| Crystal | Space group | Functional | Volume per atom [Å³ per atom] | measured |
|---|---|---|---|---|
| Al₂GeSe | Pna2₁, No. 33 | DFT-r2SCAN | 23.7 | - |
| Sr₂As | I4/mmm, No. 139 | r²SCAN+rVV10 | 32.3 | - |
| BaZnOTe | R3m, No. 160 | DFT-r2SCAN | 26.0 | - |
| In₄BiSb₃ | P-43m, No. 215 | r²SCAN+rVV10 | 35.4 | - |
| CaGa4 | I4/mmm | DFT-r2SCAN | 19.8 | - |
| Hf₂ZrPb | Cmcm, No. 63 | DFT-r2SCAN | 22.4 | - |
| In4SbTe3 | Pm-3m | r²SCAN+rVV10 | 29.0 | - |
| Li₂SrBi₂ | P4/nmm, No. 129 | DFT-r2SCAN | 27.1 | - |
| rock-salt MgS | - | r²SCAN+rVV10 | 17.5 | volume = 17.61 Å³/atom (diffraction) |
| Sr₃Fe₃SbSi₂O₁₄ | P321, No. 150 | r²SCAN+U+rVV10 | 13.3 | - |
| Pr3Ni4Ge4 | Immm | DFT-r2SCAN | 18.8 | - |
| ScNbNi2Sn2 | R3m | r²SCAN+rVV10 | 18.1 | - |
| CeSiO₄ | I4₁/amd, No. 141 | r²SCAN0 | 12.4 | volume = 12.49 Å³/atom (diffraction) |
| ordered AgInTe₀.₅S₁.₅ | C2, No. 5 | DFT-r2SCAN | 26.7 | - |
| Ga2Si2O7 | P21/c | DFT-r2SCAN | 10.9 | - |
| HgSb₂ | I4₁22, No. 98 | r²SCAN+rVV10 | 31.9 | - |